DFT results

rhenium indium phosphide Re₈In₂P [P4/mmm, #123]
functional: r²SCAN
calculated band gap: 0.00 eV

LiNbO3-type MgTiO3 [R3c]
functional: r²SCAN
calculated band gap: 3.89 eV
lab value: MgTiO3 (geikielite, R-3): band gap 3.7 eV

potassium molybdenum fluoride KMoF₄ [C2/m, #12]
functional: HSE
calculated band gap: 3.68 eV

YAu4 [I4/m]
functional: r²SCAN
calculated band gap: 0.00 eV

ThI2Br2 [Imma]
functional: an optimally tuned hybrid with spin-orbit coupling
calculated band gap: 4.12 eV

Pa2NiP2 [P63/mmc]
functional: r²SCAN
calculated band gap: 0.00 eV

neodymium orthovanadate [I4₁/amd, #141]
functional: HSE
remark: 4f levels left out
calculated band gap: 4.52 eV
lab value: optical gap 3.72 eV (zircon, single crystal, 298 K, direct, optical absorption)

CoScN2 [R-3m]
functional: HSE
calculated band gap: 1.70 eV

2H-AlAuO₂
functional: HSE
calculated band gap: 1.79 eV

zirconium niobium iodide ZrNbI₅ [P-1, #2]
functional: HSE
calculated band gap: 1.42 eV

potassium barium cobalt oxide KBaCo₂O₄ [P2₁, #4]
functional: r²SCAN+U
calculated band gap: 1.32 eV

cobalt(III) fluoride [C2/c, #15]
functional: HSE
calculated band gap: 4.11 eV

strontium bromoiodide [Pnma, #62]
functional: HSE
calculated band gap: 4.56 eV
lab value: optical gap 5.7 eV (78 K)

tantalum beryllium silicide TaBeSi [P6₃/mmc, #194]
functional: r²SCAN
calculated band gap: 0.00 eV

carborundum [P-3m1, #164], non-spin-polarized
functional: GGA-PBE
calculated band gap: 1.20 eV
lab value: SiC (6H, P63mc): band gap 3.05 eV (approximate)

rubidium beryllium telluride Rb₂BeTe₂ [Ibam, #72]
functional: HSE
calculated band gap: 3.18 eV